{"formula": "NaSr2InCl6", "sg": "R3, #146", "xc": "r²SCAN", "non-SOC r2SCAN band gap [eV]": 3.85}
{"formula": "La2MgNiO6", "sg": "R-3, #148", "xc": "r²SCAN", "non-SOC r2SCAN band gap [eV]": 1.65}
{"formula": "Ba2Ce3Se8", "sg": "C2/m, #12", "xc": "r²SCAN", "non-SOC r2SCAN band gap [eV]": 1.09}
{"formula": "KNaO", "sg": "P4/nmm, #129", "xc": "r²SCAN", "non-SOC r2SCAN band gap [eV]": 3.03}
{"formula": "Ti2TeS6", "sg": "C2/m, #12", "xc": "r²SCAN", "non-SOC r2SCAN band gap [eV]": 0.25}
{"formula": "lithium chlorite", "sg": "P4_2/ncm, #138", "xc": "r²SCAN", "non-SOC r2SCAN band gap [eV]": 3.00}
{"formula": "C18H24I2", "sg": "P-1, #2", "xc": "r²SCAN", "non-SOC r2SCAN band gap [eV]": 3.47}
{"formula": "C9H15NO", "sg": "P2_1, #4", "xc": "r²SCAN", "non-SOC r2SCAN band gap [eV]": 5.22}
{"formula": "SrLa2ThN4", "sg": "Fmm2, #42", "xc": "r²SCAN", "non-SOC r2SCAN band gap [eV]": 0.92}
{"formula": "RbKNaAs", "sg": "P-3m1", "xc": "r²SCAN", "non-SOC r2SCAN band gap [eV]": 0.60}
{"formula": "lutetium lithium fluoride", "sg": "I4_1/a, #88", "xc": "r²SCAN", "non-SOC r2SCAN band gap [eV]": 8.04, "experiment": "band gap = 11.0 eV (scheelite)"}
{"formula": "TlYHgS3", "sg": "Cmcm", "xc": "r²SCAN", "non-SOC r2SCAN band gap [eV]": 1.81}
{"formula": "TlHPO3", "sg": "P2_1/c, #14", "xc": "r²SCAN", "non-SOC r2SCAN band gap [eV]": 3.78}
{"formula": "BiRhO3", "sg": "Cmcm, #63", "xc": "r²SCAN", "non-SOC r2SCAN band gap [eV]": 0.78, "experiment": "BiRhO3 (Pnma): band gap = 1.3 eV (powder, diffuse reflectance)"}
{"formula": "KNb3O6(SeO3)2", "sg": "Pbcm, #57", "xc": "r²SCAN", "non-SOC r2SCAN band gap [eV]": 2.86}
{"formula": "CoAsP", "sg": "P21", "xc": "r²SCAN", "non-SOC r2SCAN band gap [eV]": 0.38}
{"formula": "LiTlPo", "sg": "P4/nmm, #129", "xc": "r²SCAN", "non-SOC r2SCAN band gap [eV]": 1.03}
{"formula": "LiBa3TaO6", "sg": "R-3c, #167", "xc": "r²SCAN", "non-SOC r2SCAN band gap [eV]": 3.86}
{"formula": "post-aragonite SrCO3", "sg": "Pmmn", "xc": "r²SCAN", "non-SOC r2SCAN band gap [eV]": 5.32}
{"formula": "anti-B-sesquioxide-type trimagnesium dinitride", "xc": "r²SCAN", "non-SOC r2SCAN band gap [eV]": 2.14, "experiment": "Mg3N2 (anti-bixbyite, Ia-3): band gap = 2.8 eV"}
{"formula": "KYRuH6", "sg": "F-43m, #216", "xc": "r²SCAN", "non-SOC r2SCAN band gap [eV]": 2.62}
{"formula": "Ba3AlS4Cl", "sg": "Pnma, #62", "xc": "r²SCAN", "non-SOC r2SCAN band gap [eV]": 3.65}
{"formula": "GaPaF6", "sg": "Fm-3m, #225", "xc": "r²SCAN", "non-SOC r2SCAN band gap [eV]": 2.57}
{"formula": "C10H8N12O2Zn2", "sg": "C2/c, #15", "xc": "r²SCAN", "non-SOC r2SCAN band gap [eV]": 2.89}
{"formula": "RbInGa2Br8", "sg": "P-3", "xc": "r²SCAN", "non-SOC r2SCAN band gap [eV]": 3.08}
{"formula": "Fr2SrTa2O7", "sg": "I4/mmm, #139", "xc": "r²SCAN", "non-SOC r2SCAN band gap [eV]": 2.58}
{"formula": "ZrNAt", "sg": "Pmmn, #59", "xc": "r²SCAN", "non-SOC r2SCAN band gap [eV]": 1.10}
{"formula": "KCu2Sc3Se6", "sg": "C2/m, #12", "xc": "r²SCAN", "non-SOC r2SCAN band gap [eV]": 0.89}
{"formula": "antiperovskite Li3HSe", "xc": "r²SCAN", "non-SOC r2SCAN band gap [eV]": 4.23}
{"formula": "Cs2Ga2As2O", "sg": "C2/m, #12", "xc": "r²SCAN", "non-SOC r2SCAN band gap [eV]": 1.35}
{"formula": "CsRbPb2Sb2", "sg": "P3m1, #156", "xc": "r²SCAN", "non-SOC r2SCAN band gap [eV]": 0.60}
{"formula": "RbLi2BN2", "sg": "I4/mmm, #139", "xc": "r²SCAN", "non-SOC r2SCAN band gap [eV]": 3.85}